Simulation summary

DFT (PBEsol) predicts that Nb5Ag3 (Cmm2) has a mean density of states in a window of roughly ±0.2 eV centred on EF of 0.791 states/eV per atom.

N12 gives Mn2RhSe4 (C2/m) (spins up-up-down) (remark: doubtful: it relaxed to a cell whose proportions differ from the given one's by over 8%) a magnetic moment of 0.16 μB per atom.

MACE-MPA-0 (machine-learned potential) gives Ta2VW3 (P4/mmm) an E_f of -0.07 eV atom⁻¹.

DFT (PBEsol) predicts that Ba2PtO2F2 (I4/mmm) (-3.6% biaxial strain in the (110) plane, other dimensions held) has a mean density of states in a window of roughly ±0.2 eV centred on EF of 0.338 states/eV per atom, a strain-induced change in total energy of 32.29 meV per atom and an average in-plane stress (tensile positive) of -8.841 GPa.

DFT (PBEsol) predicts that antiperovskite Li3SeH (-0.5% biaxial strain in the (111) plane) has a V/N of 12.0 Å³/atom.

DFT (LDA) gives CB4Cl6O (R3m) (at 4 GPa) a V/N of 16.4 Å³/atom. Experimentally, CB4Cl6O (R3m) at ambient pressure has a volume of 22.69 Å³/atom (292 K, diffraction).

DFT (PBEsol) predicts that Ti2MnFe (Pm-3m) has an E_f of -0.39 eV atom⁻¹.

DFT (r2SCAN) predicts that Li2CrBr4 (C2/m) (-0.8% biaxial strain in the (010) plane) has a magnetic moment of 0.00 μB per atom.

hybrid DFT (HSE06) gives CaAgSb (P-6m2) a computed band gap Eg of 0.00 eV.

TASK predicts that NbRu5CoAl5 (I-4m2) (at 3 GPa) has a mean density of states in a window of roughly ±0.4 eV centred on EF of 0.492 states/eV per atom.

optB88-vdW predicts that Mn3PO7 (R3m) has a magnetic moment of 1.09 μB per atom.

rev-vdW-DF2 predicts that AgAuS2 (C2/m) (+1.5% biaxial strain in the (010) plane) has a reflectance at 589 nm of 44.83 %, a RI at 589 nm of 2.715, an optical constant k at λ = 589 nm of 2.426, a RI at 193 nm of 1.511 and an optical constant k at λ = 193 nm of 1.866.